formula, method, remark, ω_max(Γ) [cm-1], lab value
NaCl-type LiI, BLYP, "negative for an imaginary frequency, though too near zero to be told from a real one; without LO-TO splitting", -29, "LiI (Fm-3m): highest zone-centre phonon 144 cm⁻¹ (film, far-infrared transmission)"